Computed values

Formula  Symmetry  Case  expt.  Theory  Remark  ω_max(Γ) [cm^-1]
Ba3P  P6_3/mcm  -  -  DFT-r2SCAN  without LO-TO splitting  255
2H-silicon  -  -1% biaxial strain in the (10-10) plane  unstrained Si (4-layer polytype, P63/mmc): highest zone-centre phonon = 516 cm⁻¹ (powder, Raman at room temperature)  spline MEAM (force field)  without LO-TO splitting  522
ordered Mg0.5Zn0.5O  P3m1  -  -  DFT (LDA)  without LO-TO splitting  572
PdNiSn2  Pmc2_1  -  -  PET-OMat-S (machine-learned potential)  without LO-TO splitting  199
beta-nickel monoaluminide  -  -  -  PBE+SOC  without LO-TO splitting  289
Pb2Hg3Se5  I-4m2  -  -  PET-MAD-S 1.6 (machine-learned potential)  without LO-TO splitting  163
1T-tin diselenide  -  -  -  r²SCAN+rVV10  without LO-TO splitting  250
CuAu-type In0.5Ga0.5P  -  -  In0.5Ga0.5P (alloy, F-43m): highest zone-centre phonon = 372 cm⁻¹ (infrared transmission)  DFT-PBEsol  without LO-TO splitting  337